compound, symmetry, system, theory, remark, result, expt.
GeAs2Te4, R-3m, -1% biaxial strain in the (0001) plane, r²SCAN+rVV10, -, "E_strain 1.756 meV atom⁻¹; average in-plane normal stress (+ tensile, − compressive) -1.010 GPa", -
RbFeO6I, P312, at 10 GPa, revPBE0, -, net magnetic moment μ 0.22 Bohr magnetons per atom, -
wolframite-type gallium tantalate, -, -, PBEsol, -, volume 10.6 Å³ per atom, -
MnRhCoGe, "F4̄3m, No. 216", uniaxial [111] strain of -2%, HSE06, -, electronic density of states near the Fermi level (within about 0.2 eV) 0.243 states/eV per atom; spin polarization ratio near the Fermi energy 44.08 %; largest single-site spin moment (m_max) 3.837 μ_B, -
Zr₂N₂O, "I4/mmm, No. 139", -, MS0, doubtful, me* 0.37 m0, -
C₁₈H₈N₄O₂, "C2/m, No. 12", uniaxial [100] strain of +1%, rVV10, -, E_strain 0.040 meV atom⁻¹; stress along the uniaxial loading direction (positive for tension) 0.081 GPa, -
SiGeC2, P3m1, at 2 GPa, r2SCAN, -, me* 0.38 m0, -
2H-tantalum disulfide, -, -, optB88-vdW, -, formation energy per atom -1.33 eV atom⁻¹, "formation enthalpy -354 kJ/mol (powder, Kubaschewski's thermochemical tables)"
ordered Hg₀.₇₅Zn₀.₂₅Se, "Amm2, No. 38", -, LDA, without LO-TO splitting, highest optical phonon frequency at Γ 200 cm⁻¹, -
Cs₂Na₂HfS₄, "C222, No. 21", -, MS2, doubtful: it includes the strain energy of another functional's geometry, formation energy per atom -1.47 eV atom⁻¹, -
Sr₃NiN₂O, "P4/mmm, No. 123", (001) plane strained biaxially by -0.75%, r2SCAN, -, volume 17.8 Å³ per atom, -
SrSbO3, C2/m, -, r2SCAN, -, average distance from the Sb site to its 6 nearest neighbors 2.127 Å, -